Simulation summary

## CuNb [Pm3̄m]
PET-OMat-S (machine-learned potential) results
average volume per atom: 15.3 Å³ per atom

## Ga₂MgS₂Se₂ [C2]
MACE-MPA-0+D3(BJ) (machine-learned potential) results
average volume per atom: 23.1 Å³ per atom

## CS2 [Cmce]
LDA results
average volume per atom: 21.8 Å³ per atom

## ScTe [P63/mmc], +0.75% biaxial strain in the (10-10) plane
HSE06 results
average volume per atom: 25.2 Å³ per atom
expt.: unstrained ScTe (P63/mmc): volume = 24.71 Å³/atom (293 K, diffraction)

## NiSi₄Ti₂Zr [Pm], -3.6% biaxial strain in the (001) plane
PET-OMat-S (machine-learned potential) results
average volume per atom: 15.4 Å³ per atom

## TaW₇ [C2/m], -1.6% uniaxial strain along [100]
GGA-PBEsol results
average volume per atom: 15.8 Å³ per atom

## Fe₃Pd [Cmmm]
GGA-PBEsol results
average volume per atom: 12.3 Å³ per atom
expt.: Fe3Pd (Pm-3m): volume = 13.91 Å³/atom (diffraction)

## ordered Cd₀.₂Hg₀.₂Zn₀.₆Te [R3m]
r²SCAN results
average volume per atom: 31.3 Å³ per atom

## Pt₂Se₆Ti [C2/m]
LDA results
average volume per atom: 20.1 Å³ per atom

## 2H-NbSe₂
r2SCAN+D3(BJ) results
remark: doubtful: a label or description may not fit the structure that was computed
average volume per atom: 22.3 Å³ per atom
expt.: volume = 21.44 Å³/atom (diffraction)

## AgCoCu₄Sn₂ [Pmm2]
GGA-PBEsol results
average volume per atom: 14.3 Å³ per atom

## NiAs-type IrSn [P63/mmc], at 3 GPa
LDA results
average volume per atom: 18.7 Å³ per atom
expt.: IrSn (P63/mmc) at ambient pressure: volume = 19.05 Å³/atom (diffraction)

## C₂GaMo₄P [P6̄m2]
SCAN+rVV10 results
average volume per atom: 12.9 Å³ per atom

## ordered Hf₀.₇₅Zr₀.₂₅O₂ [Amm2], +2% biaxial strain in the (001) plane
r²SCAN results
average volume per atom: 11.5 Å³ per atom

## L21 AlFeNi₂
AM05 results
average volume per atom: 11.3 Å³ per atom

## Al₅Ga₆La₃Sc [F222]
GGA-PBEsol results
average volume per atom: 20.4 Å³ per atom

## ordered Zr₀.₇₅Ti₀.₂₅O₂ [I4̄2m], +1.6% biaxial strain in the (001) plane
GGA-PBEsol results
average volume per atom: 11.2 Å³ per atom

## In₂Mg₅Pd [I4/mmm]
mBEEF results
average volume per atom: 20.0 Å³ per atom

## InAlAsSb [Pmmn]
GGA-PBEsol results
average volume per atom: 22.2 Å³ per atom

## AuCuK₂Se₂ [C2/m], -0.75% biaxial strain in the (010) plane
GGA-PBEsol results
average volume per atom: 30.5 Å³ per atom

## CuIF6 [P3m1]
PET-MAD-S 1.6 (machine-learned potential) results
average volume per atom: 17.9 Å³ per atom

## PtS₆Zr₂ [P3̄1m], -1% biaxial strain in the (0001) plane
r2SCAN+D3(BJ) results
average volume per atom: 21.6 Å³ per atom

## Na6PO5Br [F-43m]
r²SCAN results
average volume per atom: 15.8 Å³ per atom

## HfZnZr₄ [P4/mmm], +0.75% biaxial strain in the (100) plane
PET-OMat-S (machine-learned potential) results
average volume per atom: 21.8 Å³ per atom